Calculated properties

Task: estimate the PET-OMat-S (machine-learned potential) result for Ta2Pd4Au3 [No. 12].
Answer: lowest optical-branch frequency at the BZ center (negative for an imaginary mode) 73.98 cm-1

Q: What does MACE-MPA-0 (machine-learned potential) give for LaPt2P [Cmmm]?
A: The compression modulus is 129 GPa.

Q: What does PET-OMAD-S (machine-learned potential) give for BaAgAl6 [No. 123]?
A: The lowest optical-branch frequency at the BZ center (negative for an imaginary mode) is 62.72 cm-1.

Q: What does r2SCAN0 give for Pb4GeTe5 [No. 166]?
A: The calculated minimum direct band gap is 1.729 eV.

Q: What does PET-OMAD-S+D3(BJ) (machine-learned potential) give for Be2CdSe3 [No. 9]?
A: The lowest optical-branch frequency at the BZ center (negative for an imaginary mode) is 53.59 cm-1.

Task: estimate the HISS result for FeCo6Pd [No. 25].
Answer: average DOS within approximately ±0.2 eV of the Fermi level 0.206 states/eV per atom, spin polarisation in the vicinity of the Fermi level 2.16 % and largest atomic spin magnetic moment 3.339 μB

Q: What does r2SCAN+rVV10 give for SrSc2InGe [No. 107]?
A: The average DOS within approximately ±0.2 eV of the Fermi level is 0.989 states/eV per atom.

Task: estimate the MACE-MPA-0 (machine-learned potential) result for Zr3Bi2Sb [No. 63].
Answer: compression modulus 81 GPa

Task: estimate the r2SCAN result for LiAgCuTaTe4 [P222].
Answer: average volume per atom 31.5 A^3/atom

Q: What does PET-MAD-S 1.6 (machine-learned potential) give for Nb2MoO8 [No. 35]?
A: The lowest optical-branch frequency at the BZ center (negative for an imaginary mode) is -302.0 cm-1.

Task: estimate the r2SCAN result for K3In2Br5 [I4/mmm] (-2.4% biaxial strain in the (100) plane).
Answer: electron effective mass m* 0.36 m₀

Q: What does PBEsol give for InAl3N3As [No. 8]?
A: The density ρ is 3.962 g/cc, the mean NN distance is 1.968 Å and the ∠(a, c) of the conventional cell is 115.0 degrees.

Q: What does r2SCAN give for HfIrSi [No. 62]?
A: The compression modulus is 227 GPa.

Task: estimate the PBEsol result for Mn2AgAl3 [P4/mmm] (-4.5% uniaxial strain along [001]).
Answer: mean strain normal to the load axis 1.645 %

Task: estimate the PET-MAD-S 1.6+D3(BJ) (machine-learned potential) result for CS2 [No. 64].
Answer: average volume per atom 25.2 A^3/atom

Q: What does PET-MAD-S 1.6+D3(BJ) (machine-learned potential) give for C22F14 [No. 12]?
A: The average volume per atom is 12.3 A^3/atom.
When C22F14 (C2/m) is measured, the volume is 12.50 Å³/atom (diffraction).

Task: estimate the HSE06 result for Zr4FeNi [I422].
Answer: heat of formation 0.02 eV atom⁻¹

Task: estimate the PET-OMAD-S (machine-learned potential) result for Cd3Sn3Se4Te2 [C2/m].
Answer: lowest optical-branch frequency at the BZ center (negative for an imaginary mode) -26.97 cm-1

Q: What does r2SCAN give for Sc2InSe [No. 166] (uniaxial strain ∥ [11-20]: -1.5%)?
A: The mean strain normal to the load axis is 0.470 %.

Q: What does optB86b-vdW give for Au2MnSiSe4 [No. 121]?
A: The average DOS within approximately ±0.2 eV of the Fermi level is 0.082 states/eV per atom, the spin polarisation in the vicinity of the Fermi level is 45.96 % and the largest atomic spin magnetic moment is 4.123 μB.

Q: What does r2SCAN give for CeRu2As2 [No. 139] (under biaxial strain of +1% in the (001) plane)?
A: The average DOS within approximately ±0.2 eV of the Fermi level is 1.555 states/eV per atom, the spin polarisation in the vicinity of the Fermi level is 65.03 % and the largest atomic spin magnetic moment is 0.567 μB.

Q: What does PBEsol give for Ta2Co3NiSi4 [No. 21]?
A: The average DOS within approximately ±0.2 eV of the Fermi level is 0.592 states/eV per atom, the spin polarisation in the vicinity of the Fermi level is 2.48 %, the shear modulus (VRH average) is 102.7 GPa, the polycrystalline Young's modulus (Hill) is 267.8 GPa, the largest atomic spin magnetic moment is 0.124 μB and the polycrystalline Poisson's ratio ν (Hill average) is 0.304.

Q: What does r2SCAN give for HfAlN [No. 129]?
A: The compression modulus is 149 GPa.

Task: estimate the HSE06 result for TiSn3S7Se [No. 160] (uniaxial strain ∥ [0001]: +2%) (remark: doubtful: the k-points may have missed a band edge, or a crossing of bands).
Answer: calculated band gap E_g 1.31 eV

Task: estimate the PBEsol result for tetragonal perovskite SrHfO3.
Answer: static ε_r 34.9
In the lab, SrHfO3 (Pnma) shows a static permittivity of 31 (ceramic, at 1 MHz).

Q: What does PET-OMat-S (machine-learned potential) give for LaMoO4 [No. 88]?
A: The c11 is 150.8 GPa, the c12 is 125.0 GPa, the c13 is 68.45 GPa, the c33 is 141.3 GPa and the c44 is 31.96 GPa.

Q: What does r2SCAN give for Hf4Nb4Mo [I4/mmm] (-1.2% uniaxial strain along [100])?
A: The average volume per atom is 19.3 A^3/atom.

Task: estimate the PBEsol+DMFT result for Zr2NiS4 [No. 8] (uniaxial strain ∥ [010]: -1.5%).
Answer: highest long-lived on-site d-electron moment in the paramagnetic (PM) phase 0.029 μB and instantaneous d-shell moment (maximum over sites) 1.007 μB

Task: estimate the PET-OMat-S (machine-learned potential) result for RhCuPt3 [No. 107].
Answer: lowest optical-branch frequency at the BZ center (negative for an imaginary mode) 93.57 cm-1

Task: estimate the PBEsol result for RhAg6 [No. 139] (remark: without LO-TO splitting).
Answer: highest optical phonon frequency at Γ 201 cm-1

Task: estimate the rev-vdW-DF2 result for AgMoP2S6 [No. 13].
Answer: average DOS within approximately ±0.4 eV of the Fermi level 0.202 states/eV per atom

Q: What does r2SCAN give for LuCo2Ni [No. 123] (remark: doubtful: it relaxed to a cell whose proportions differ from the given one's by over 8%)?
A: The average volume per atom is 13.9 A^3/atom.